DFT results

With DFT-r2SCAN, we obtain for a rhombohedral AuScW2N4(10-14) slab [No. 166] an E_vac − EF of 4.67 eV.

Calculations on Mn2Co [I4/mmm] with DFT-r2SCAN yield a largest site-resolved magnetic moment of 3.41 μ_B, a magnetization of 0.00 T, an abs(P(EF)) of 0.00 % and a ferromagnetic stabilization energy relative to the lowest competing magnetic order of -180.3 meV per magnetic atom.

With DFT-r2SCAN, we obtain for tetragonal Ti4PdZnGa10 [No. 123] a density of 7.26 g/cm³, an energy above the convex hull of competing phases of 23 meV per atom, a cohesive energy of the solid of 3.74 eV per atom and a DOS at EF of 0.29 per eV per atom.

Calculations on Ag8PbMg16ZnGa6S32 [P-42m] with r2SCANh yield a volume per atom of 22.3 A^3/atom.

With DFT-r2SCAN, we obtain for tetragonal CuNiO2 [No. 141] a modulus of elasticity in shear of 75 GPa and a Young's modulus of elasticity of 199 GPa.

Calculations on a rhombohedral Cs2SnGeBr6(10-14) slab [No. 146] with r2SCAN+rVV10 yield an E_surf of 0.24 J m-2.

Calculations on monoclinic CaAcAlHfO6 [No. 7] with DFT-r2SCAN yield a formation enthalpy of -3.60 eV per atom.

With DFT-r2SCAN, we obtain for orthorhombic Ir5PtBeZnAl4 [No. 44] a modulus of elasticity in shear of 125 GPa and a Young's modulus of elasticity of 321 GPa.

Calculations on KScSeS [R3m] with HSE06+D3 yield a magnetic moment per atom of 0.00 Bohr magnetons per atom.

With DFT-r2SCAN, we obtain for a hexagonal LiTi2O2N(0001) slab [No. 194] an E_surf of 1.04 J m-2.

Calculations on TiCoGa5 [P4/mbm] with DFT-r2SCAN yield a magnetic moment per atom of 0.00 Bohr magnetons per atom.

Calculations on rhombohedral HfTi2Hg2C2 [No. 166] with DFT-r2SCAN yield a magnetic moment per atom of 0.00 Bohr magnetons per atom.

Calculations on tetragonal ZnAl2SiP4 [No. 121] with DFT-r2SCAN yield an ion-clamped dielectric constant (r²SCAN) of 8.32.

Calculations on monoclinic Be2Ge2AsP3 [No. 7] with G0W0 with spin-orbit coupling yield a calculated bandgap of 1.63 eV.

With r2SCAN, against HSE06's band edges, we obtain for Ni on Ti's site in ZnGaAlTiN4 [Pc] a donor ionisation energy (EC − ED) of 3.42 eV, an acceptor level above the VBM of 1.28 eV and a depth of the deepest energy level introduced by nickel of 1.28 eV.

Calculations on monoclinic Al2Se3 [No. 9] with DFT-r2SCAN yield a calculated bandgap of 2.52 eV. As measured, it has a band gap of 3.1 eV.